Within MN12-SX, Cu2SiS3 in Cmc21, no. 36 is found to have a calculated largest gap near E_F of 2.572 eV and a calculated energy gap between occupied and unoccupied states of 2.572 eV. In experiments on Cu2SiS3 (Cc), the band gap is 2.56 eV (powder).
A substitutional yttrium impurity at the calcium site in Cu3Ca2O5 in Cmmm, no. 65 (1 in every 8 substituted) was studied in HSEsol, where its average DOS within approximately ±0.4 eV of the Fermi level equals 0.179 states/eV per atom.
A substitutional silicon impurity at the gallium site in GaCr6As in Pm-3, no. 200 (1 in every 4 substituted) was studied in PBEsol, where its substitutional energy equals -1.23 eV.
A (010)-oriented surface of Zn8Pt2Mn in Immm, no. 71 (thickness t = 10.5 Å) was studied in HSE06 (remark: not the ground state), where its average DOS within approximately ±0.2 eV of the Fermi level equals 0.264 states/eV per atom and its largest local spin magnetic moment μ_spin equals 4.367 Bohr magnetons.
Within PBEsol+DMFT, a neutral V vacancy in NbVFe2 in P4/mmm (32-atom cell) is found to have a largest persistent d-electron local moment in the paramagnet of 0.832 Bohr magnetons and an instantaneous d-shell moment (maximum over sites) of 1.966 Bohr magnetons.
Within r2SCAN, a (110)-oriented surface of Rh4CrTi5 in P4/mmm, no. 123 (thickness t = 8.4 Å) (remark: doubtful) is found to have an average DOS within approximately ±0.2 eV of the Fermi level of 0.746 states/eV per atom, a degree of spin polarisation around E_F of -8.92 % and a largest local spin magnetic moment μ_spin of 3.359 Bohr magnetons.
CsCl-type PdMn was studied in r2SCAN, where its unit-cell parameter a equals 3.108 Å. In the lab, it shows a = 3.16 Å (β, CsCl type, approximate).
Within rVV10, a (110)-oriented surface of SrNaAs in F-43m, no. 216 (thickness t = 7.6 Å) is found to have an E_vac − E_CBM of 3.28 eV.
ordered MgTe0.25S0.75 in Cm, no. 8 was studied in PBEsol, where its bulk modulus equals 50 GPa.
The (110) surface of ScZrRuCo in F-43m (6.7 Å film) was studied in HSE06, where its calculated E_g equals 0.00 eV.
Within HSEsol, TiB in Cmcm, no. 63 is found to have an average DOS within approximately ±0.2 eV of the Fermi level of 0.350 states/eV per atom and a mean Fermi velocity ⟨v_F⟩ of 5.525 10⁵ m/s.
A substitutional arsenic impurity at the germanium site (7-fold site) in Al6PtY2Ge4 in R-3m, no. 166 (1 in every 16 substituted) was studied in PET-OMat-S (machine-learned potential), where its substitutional energy equals -0.36 eV.
A neutral sulfur-site vacancy in Ni3CrS4 in P-43m, no. 215 (32-atom simulation cell) was studied in r2SCAN, where its mean radial displacement of the defect's first coordination shell (positive outward) equals 0.214 Å and its maximum atomic displacement in the host lattice equals 0.337 Å.
Within r2SCAN+rVV10, S substituting for O (site 4 of 4) in BaRuO4 in P21/c (1 in 16) is found to have a net spin magnetization integrated over the cell of 8 Bohr magnetons and a largest local spin magnetic moment μ_spin of 0.928 Bohr magnetons.
Within HSE06, a (311)-oriented surface of fluorite-type Sn2Pt (thickness t = 5.8 Å) is found to have a calculated E_g of 0.00 eV.
Within BEEF-vdW, the (110) surface of MgRuRhSi in F-43m (6.3 Å film) (remark: doubtful) is found to have an average DOS within approximately ±0.2 eV of the Fermi level of 0.656 states/eV per atom.
A (010)-oriented surface of AlCuSeTe in Cc, no. 9 (thickness t = 12.2 Å) was studied in r2SCAN, where its E_vac − E_CBM equals 4.13 eV.
A substitutional beryllium atom in face-centered cubic Ni (1 in every 27 substituted) was studied in r2SCAN, where its unit-cell parameter a equals 3.467 Å, its mean dopant–neighbour distance over the 12 closest atoms equals 2.423 Å and its relative variation of the volume per atom equals -1.011 %.
A (010)-oriented surface of Mo5NbTi in Fmm2, no. 42 (thickness t = 11.2 Å) was studied in r2SCAN+SOC, where its E_vac − E_F equals 4.55 eV.
Within PBEsol, CsCl2 in C2/m is found to have a unit-cell parameter a of 20.91 Å, a b lattice parameter of 4.707 Å, a c-axis lattice parameter of 4.707 Å, a ρ_calc of 2.997 g cm⁻³, a mean nearest-neighbour distance of 2.754 Å and a conventional unit cell angle β of 102.8 degrees.
Within PBEsol, a neutral nickel-site vacancy in PtNiAgO4 in Imma, no. 74 (28-atom simulation cell) is found to have an average DOS within approximately ±0.4 eV of the Fermi level of 0.439 states/eV per atom, a degree of spin polarisation around E_F of -3.99 %, a net spin magnetization integrated over the cell of 3.182 Bohr magnetons and a largest local spin magnetic moment μ_spin of 0.884 Bohr magnetons.
A (001)-oriented surface of TiScSi in P4/nmm, no. 129 (thickness t = 7.2 Å) was studied in r2SCAN, where its mean nearest-neighbour distance equals 2.738 Å, its film thickness (nucleus to nucleus) equals 4.844 Å and its minimum distance between any two atoms equals 2.707 Å.
Bi3SbS2Se4 in Pm, no. 6 was studied in r2SCAN+D3(BJ), where its ρ_calc equals 6.780 g cm⁻³, its mean nearest-neighbour distance equals 2.776 Å, its unit-cell parameter a equals 7.070 Å, its b lattice parameter equals 4.069 Å, its c-axis lattice parameter equals 9.892 Å and its conventional unit cell angle β equals 103.7 degrees.
Within LDA, Sc2I3 in C2/m, no. 12 is found to have a calculated largest gap near E_F of 0.333 eV and a calculated energy gap between occupied and unoccupied states of 0.333 eV.